crystal & symmetry & system & method & remark & result & experiment \\
\hline
monoclinic AgInW₂O₈ & #13 & -0.8% equibiaxial strain in (001) & MACE-MPA-0 (machine-learned potential) & - & average volume per atom 13 A^3/atom & unstrained AgInW2O8 (P2/c): volume = 12.95 Å³/atom (diffraction) \\
trigonal CsMgBiH₆ & #156 & - & r²SCAN & - & hole effective mass (harmonic mean over directions) 1.950 m0 & - \\
PtPdNi2Si4 & Pm & - & RPBE & - & near-Fermi-level density of states (DOS, window half-width ≈ 0.2 eV) 0.342 states/eV per atom & - \\
tetragonal Cs₂LiInCl₆ & #123 & - & GGA-PBE & - & calculated min. direct gap 1.222 eV & - \\
TiNbAl2 & Pmmm & on the lattice of TiWAl2 & GGA-PBEsol & - & lowest zone-center optical phonon frequency (negative if imaginary) 110.5 1/cm & - \\
GeSb₂Te₄ & - & 2D sheet, +1.5% in-plane biaxial strain & GGA-PBEsol & - & average nearest-neighbor distance 2.965 Å; distance between the outermost atomic planes 10.79 Å; min. Ge–1NN distance 2.817 Å; longest Ge bond length in the first coordination shell 2.817 Å & - \\
4H-ZnS & - & initial symmetry P63mc, configuration 1 & Stillinger-Weber (force field) & - & average volume per atom 20 A^3/atom & volume = 19.81 Å³/atom (4-layer polytype, diffraction) \\
Na5AuO2S & P4/mmm & -1.6% biaxial strain in the (001) plane & PET-OMAD-S (machine-learned potential) & - & average volume per atom 19 A^3/atom & - \\
cubic RbO₄I & #216 & - & AM05 & - & enthalpy of formation -0.4 eV per atom & - \\
AuSn2Sb2 & Aea2 & -1% biaxial strain in the (001) plane & optB88-vdW & doubtful & near-Fermi-level density of states (DOS, window half-width ≈ 0.2 eV) 0.490 states/eV per atom & - \\
cubic ordered PbTe₀.₇₅Se₀.₂₅ & #221 & cell parameters taken from Ba₄Te₃Se & GGA-PBEsol & - & average nearest-neighbor distance 3.431 Å; average Pb-site bond length (6 nearest neighbors) 3.431 Å & - \\
orthorhombic Li₄SiO₄ & #63 & - & GGA-PBEsol & - & transverse acoustic velocity vT in polycrystalline form 4.766 km s⁻¹; Debye temperature from elastic constants 757.8 K & - \\
cubic TiAs & #225 & -3% equibiaxial strain in (001) & GGA-PBE & - & lowest zone-center optical phonon frequency (negative if imaginary) 238.9 1/cm & - \\
hexagonal AuCu₃Sn₄ & #187 & +5.4% shear, axes [1-100] and [0001] & GGA-PBEsol & - & near-Fermi-level density of states (DOS, window half-width ≈ 0.4 eV) 0.343 states/eV per atom; strain energy Es 8.318 meV/atom; τ_shear 2.678 GPa & - \\
tetragonal NaBaInP₂ & #115 & - & MS2 & doubtful & near-Fermi-level density of states (DOS, window half-width ≈ 0.2 eV) 0.132 states/eV per atom & - \\
LiNi3Cu3Ga & Amm2 & - & GGA-PBEsol & - & near-Fermi-level density of states (DOS, window half-width ≈ 0.2 eV) 0.540 states/eV per atom & - \\
rhombohedral LaIr₃ & #166 & - & r²SCAN & - & length of lattice vector a 5.392 Å; unit-cell parameter c 26.59 Å; ρ_calc 15.97 g/cm³; average nearest-neighbor distance 2.751 Å; min. Ir–1NN distance 2.610 Å; longest Ir bond length in the first coordination shell 2.766 Å & a = 5.32, c = 26.34 Å (rhombohedral PuNi3 type, hexagonal setting, diffraction) \\
InGa3Se3S & P3m1 & -1% biaxial strain in the (0001) plane & r2SCAN+rVV10 & - & average volume per atom 25 A^3/atom & - \\
tetragonal Na₃CuO₃ & #136 & +0.75% equibiaxial strain in (110) & GGA-PBEsol & doubtful & effective mass of electrons 2.77 m0 & - \\
orthorhombic SnSi₅ & #44 & -3% equibiaxial strain in (001) & vdW-DF-cx & - & average volume per atom 22 A^3/atom & - \\
Ta2O5 & P21/m & - & PBE+D3(BJ) & doubtful; without LO-TO splitting & ω_max(Γ) 959 1/cm & - \\
tetragonal NaNdO₂ & #141 & - & HSE & - & largest local spin magnetic moment μ_spin 2.897 μB & - \\
tetragonal TaRuCo₂ & #123 & +1.8% shear, axes [110] and [001] & GGA-PBE & - & lowest zone-center optical phonon frequency (negative if imaginary) 134.4 1/cm & - \\
tetragonal Li₄SrSe₂I₂ & #123 & +3% shear, axes [001] and [100] & GGA-PBEsol & - & strain energy Es 0.576 meV/atom; τ_shear 0.224 GPa & - \\